## NbLi₄O₄ in I4/m
PET-OMAD-S (machine-learned potential) results
volume: 10.6 Å³/atom

## Mo, at 5 GPa
PBEsol results
volume: 15.1 Å³/atom
observed: Mo (Im-3m) at ambient pressure: volume 15.58 Å³/atom (diffraction)

## Co10NiCu in P3m1, -1.6% biaxial strain in the (0001) plane
MACE-MPA-0 (machine-learned potential) results
volume: 10.7 Å³/atom

## Fe₃Co₃LiGe₄ in R3m, -0.5% biaxial strain in the (11-20) plane
PBE results
volume: 12.5 Å³/atom

## Zn₃MgCa₂O₆ in R3, -2% biaxial strain in the (0001) plane
rigid-ion Morse (force field) results
volume: 13.4 Å³/atom

## simple cubic Si, +2% biaxial strain in the (111) plane
LDA results
volume: 15.9 Å³/atom
observed: unstrained Si (Fd-3m): volume 20.02 Å³/atom (diffraction)

## Cd₄SSeTe₂ in Pm
Stillinger-Weber (force field) results
volume: 29.9 Å³/atom

## BaCsI₃ in Pnma, -0.75% uniaxial strain along [001]
PBEsol results
volume: 48.0 Å³/atom

## phi-In₂Ag in I4/mcm, -0.8% biaxial strain in the (001) plane
PET-OMAD-S (machine-learned potential) results
volume: 21.6 Å³/atom
observed: unstrained In2Ag (I4/mcm): volume 22.17 Å³/atom (diffraction)

## GaAl2 in C2/c, at 4 GPa
PBEsol results
volume: 15.9 Å³/atom

## 6H-TiBaO₃, -1% uniaxial strain along [0001]
PBE results
volume: 13.4 Å³/atom
observed: unstrained TiBaO3 (P63/mmc): volume 13.21 Å³/atom (296 K, diffraction)

## Si₃C₅ in P-43m, -0.75% biaxial strain in the (001) plane
SevenNet-l3i5 (machine-learned potential) results
volume: 9.3 Å³/atom

## MoTiGeSi₃ in C2, -2.25% biaxial strain in the (001) plane
PBEsol results
volume: 13.5 Å³/atom

## InNaPCl in P2/m, at 3 GPa
PBEsol results
volume: 21.2 Å³/atom

## Y2Sc4InN7 in Cm, -1.5% uniaxial strain along [100]
LDA results
volume: 11.9 Å³/atom

## Zr₂CN in R-3m, +2% biaxial strain in the (0001) plane
PET-OMat-S (machine-learned potential) results
volume: 13.0 Å³/atom

## Sn5Ge7 in P3
PET-OMAD-S (machine-learned potential) results
volume: 27.5 Å³/atom

## NbTi₂N₃ in I4/mmm
LAK results
volume: 10.2 Å³/atom

## double perovskite MoCoBa₂O₆, +1% biaxial strain in the (001) plane
r2SCAN results
remark: doubtful: the cells may differ in a second way, such as a distortion that only some of them made, so their differences needn't come from the stated change
volume: 13.1 Å³/atom
observed: unstrained MoCoBa2O6 (Fm-3m): volume 13.22 Å³/atom (diffraction)

## AuO2 in Cmcm
rVV10 results
volume: 13.7 Å³/atom

## beta-NbNO
PBEsol results
volume: 10.5 Å³/atom
observed: volume 10.65 Å³/atom (diffraction)

## InPS₄ in I-4
LDA results
volume: 22.5 Å³/atom
observed: volume 23.87 Å³/atom (diffraction)

## NbAlPb₂O₆ in Pmm2, -1.5% biaxial strain in the (001) plane
LDA results
volume: 11.7 Å³/atom

## InNaS₂ in R-3m
LDA results
volume: 20.0 Å³/atom
observed: volume 20.76 Å³/atom (diffraction)